Q: What does r²SCAN+U give for CoTiO3 (R-3)?
A: The volume per atom is 10.3 Å³/atom.
When it is measured, the volume is 10.31 Å³/atom (diffraction).

Task: estimate the r2SCAN meta-GGA result for DyTm3O6 (Ibca).
Answer: volume per atom 14.2 Å³/atom

Q: What does r²SCAN+rVV10 give for layered perovskite Rb2MgF4?
A: The volume per atom is 15.8 Å³/atom.

Task: estimate the r2SCAN meta-GGA result for Sm2MnRhO6 (P21/c).
Answer: volume per atom 11.8 Å³/atom

Task: estimate the HSE06 hybrid DFT result for Au2ScInO4 (P-3m1).
Answer: volume per atom 14.3 Å³/atom

Q: What does r²SCAN+rVV10 give for alpha-Hg (R-3m)?
A: The volume per atom is 24.9 Å³/atom.
As measured, Hg (R-3m) has a volume of 23.35 Å³/atom (diffraction).

Q: What does r2SCAN meta-GGA give for Co2Pd (I4/mmm)?
A: The volume per atom is 12.3 Å³/atom.

Task: estimate the r2SCAN meta-GGA result for Au3Ge2P4 (C2/c).
Answer: volume per atom 19.6 Å³/atom